Simulation summary

PtIn2 [Fm-3m], +2.25% uniaxial strain along [110], other dimensions held | WC (remark: without LO-TO splitting) | top zone-centre optical mode: 136 cm^-1
Ga1 Ir1 Rh1 Zn1 [F-43m], +3% biaxial strain in the (110) plane, other dimensions held | MACE-MPA-0 (machine-learned potential) (remark: without LO-TO splitting) | top zone-centre optical mode: 176 cm^-1
La2ZnCd [Pmm2] | GGA-PBEsol (remark: without LO-TO splitting) | top zone-centre optical mode: 138 cm^-1
Ba2 O5 Sc2 [P4/mmm], at 6 GPa | GGA-PBEsol (remark: without LO-TO splitting) | top zone-centre optical mode: 781 cm^-1
C2 In1 Pd1 Ti4 [P-6m2] | GGA-PBEsol (remark: without LO-TO splitting) | top zone-centre optical mode: 642 cm^-1
Ag1 C2 Rb1 [P4/mmm] | r²SCAN (remark: without LO-TO splitting) | top zone-centre optical mode: 2012 cm^-1 [measured: highest zone-centre phonon 1961 cm⁻¹ (powder, Raman)]
Al2 Co3 V1 [P4/mmm] | r²SCAN (remark: without LO-TO splitting) | top zone-centre optical mode: 363 cm^-1
Al2 S1 Te2 [Imm2] | HSE (remark: without LO-TO splitting) | top zone-centre optical mode: 476 cm^-1
Al3 Co1 Ge2 Sc3 [P-62m], +1% biaxial strain in the (10-10) plane | r²SCAN (remark: without LO-TO splitting) | top zone-centre optical mode: 386 cm^-1
Ag2 Sc1 Sr1 [P4/mmm] | GGA-PBEsol (remark: without LO-TO splitting) | top zone-centre optical mode: 176 cm^-1
Ca1 Li2 Na2 P2 [R-3m] | SG4 (remark: without LO-TO splitting) | top zone-centre optical mode: 415 cm^-1
Cd1 S3 Te2 Zn4 [R3m], +1.5% biaxial strain in the (11-20) plane | Stillinger-Weber (force field) (remark: without LO-TO splitting) | top zone-centre optical mode: 428 cm^-1
H6 Ir1 Li1 Sr1 [F-43m] | r²SCAN (remark: without LO-TO splitting) | top zone-centre optical mode: 2079 cm^-1
Hf1 Se1 [P6<sub>3</sub>/mmc] | HSE (remark: without LO-TO splitting) | top zone-centre optical mode: 205 cm^-1
cubic PTO [Pm-3m] | HSE12 (remark: without LO-TO splitting) | top zone-centre optical mode: 494 cm^-1 [measured: PbTiO3 (tetragonal perovskite, P4mm): highest zone-centre phonon 626.8 cm⁻¹ (ceramic, 300 K, unpolarised Raman)]
In1 Pd3 [Pm-3m], +0.75% biaxial strain in the (111) plane | DFT-LDA (remark: without LO-TO splitting) | top zone-centre optical mode: 210 cm^-1
C2 Si1 Ti1 [P-4m2], +1% uniaxial strain along [001] | r²SCAN (remark: without LO-TO splitting) | top zone-centre optical mode: 825 cm^-1
Ga1 In2 N4 Sc1 [Cm], +2% biaxial strain in the (100) plane | r²SCAN (remark: without LO-TO splitting) | top zone-centre optical mode: 596 cm^-1
Au5 Sn1 [R32], at 20 GPa | vdW-DF-cx (remark: without LO-TO splitting) | top zone-centre optical mode: 205 cm^-1
La4O [Pm-3m], -2.4% biaxial strain in the (110) plane | DFT-LDA (remark: without LO-TO splitting) | top zone-centre optical mode: 332 cm^-1
Co4 Ni1 Pt1 [P6/mmm] | HSE (remark: doubtful: the run may have ended in a false, metastable or unconverged electronic or spin state; without LO-TO splitting) | top zone-centre optical mode: 283 cm^-1
omega-niobium metal [P6/mmm] | MACE-MPA-0 (machine-learned potential) (remark: without LO-TO splitting) | top zone-centre optical mode: 166 cm^-1
Cs1 Na1 S1 [R-3m] | PET-OMAD-S (machine-learned potential) (remark: without LO-TO splitting) | top zone-centre optical mode: 224 cm^-1
RbKZn2Bi2 [P-3m1] | DFT-LDA (remark: without LO-TO splitting) | top zone-centre optical mode: 184 cm^-1
Zn2PbSiSbP3 [P1] | PET-MAD-S 1.6 (machine-learned potential) (remark: without LO-TO splitting) | top zone-centre optical mode: 431 cm^-1
Au1 Ir1 Sc4 [P4/mmm] | r²SCAN (remark: doubtful; without LO-TO splitting) | top zone-centre optical mode: 256 cm^-1
Se4 W1 Zr1 [P2/m], on the lattice of ZrTiSe4 | rVV10 (remark: without LO-TO splitting) | top zone-centre optical mode: 241 cm^-1
Al5 As2 Ga2 Sb5 [R3m], +1.2% uniaxial strain along [0001] | PET-OMat-S (machine-learned potential) (remark: without LO-TO splitting) | top zone-centre optical mode: 342 cm^-1
La1 Mg1 N1 O1 [Pmc2<sub>1</sub>] | GGA-PBEsol (remark: without LO-TO splitting) | top zone-centre optical mode: 513 cm^-1
Ni2 Si2 Zr1 [I4/mmm] | SevenNet-l3i5 (machine-learned potential) (remark: without LO-TO splitting) | top zone-centre optical mode: 484 cm^-1
Ba2 Ir1 Ni1 [R3m] | HSE06+D3(BJ) (remark: doubtful: the run may have ended in a false, metastable or unconverged electronic or spin state; without LO-TO splitting) | top zone-centre optical mode: 162 cm^-1
Fe5 Ir1 [C2/m] | r²SCAN (remark: without LO-TO splitting) | top zone-centre optical mode: 323 cm^-1